Simulation summary

DFT-r2SCAN gives SnSe [Cmcm] (-1.5% uniaxial strain along [100], other dimensions held) (remark: doubtful: the k-points may have missed a band edge, or a crossing of bands) a directionally averaged hole effective mass (harmonic mean) of 0.146 mₑ. As measured, unstrained SnSe (orthorhombic Pnma (layered, black-phosphorus-like)) has a hole mass of 0.2 m_e (Shubnikov-de Haas oscillations). PBEsol+U gives O₉Pb₃Ti₂Zr [Cmmm] a directionally averaged hole effective mass (harmonic mean) of 0.462 mₑ. revPBE gives BaPbZr2O6 [P4/mmm] (remark: doubtful) a directionally averaged hole effective mass (harmonic mean) of 1.545 mₑ. rSCAN predicts that cubic strontium titanium trioxide [Pm3̄m] (-1.5% uniaxial deformation along [111]) has a directionally averaged hole effective mass (harmonic mean) of 1.181 mₑ. DFT-PBE predicts that Ba₂Cu₅S₆Y [C2/m] (+1.5% biaxial strain parallel to (100)) has a directionally averaged hole effective mass (harmonic mean) of 0.813 mₑ, an E(ε) − E(0) of 3.027 meV/atom and an average in-plane stress (tensile positive) of 1.631 GPa. vdW-DF-C09 predicts that O₆Pb₃S [Cmcm] (remark: doubtful) has a directionally averaged hole effective mass (harmonic mean) of 3.849 mₑ. DFT-PBE predicts that berlinite aluminium orthophosphate [P3₂21] (remark: doubtful) has a directionally averaged hole effective mass (harmonic mean) of 3.891 mₑ. DFT-PBEsol predicts that Cl₆TiZn [R3̄] has a directionally averaged hole effective mass (harmonic mean) of 1.006 mₑ. DFT (LDA) predicts that AlNbO₆Pb₂ [Pmm2] (constrained to the ScPb₂NbO₆ lattice) has a directionally averaged hole effective mass (harmonic mean) of 0.722 mₑ. DFT (LDA) predicts that MoNa₂O₆Ti [R3] (+3% biaxial strain in (0001), no Poisson relaxation) (remark: doubtful) has a directionally averaged hole effective mass (harmonic mean) of 2.132 mₑ. optB88-vdW predicts that ZnSiSe3 [Cm] has a directionally averaged hole effective mass (harmonic mean) of 0.537 mₑ. DFT-PBEsol predicts that rock-salt ZnO [Fm-3m] (-1.6% biaxial strain in the (001) plane) (remark: doubtful) has a directionally averaged hole effective mass (harmonic mean) of 0.739 mₑ. When unstrained ZnO (wurtzite, P63mc) is measured, the hole mass is 0.59 m_e.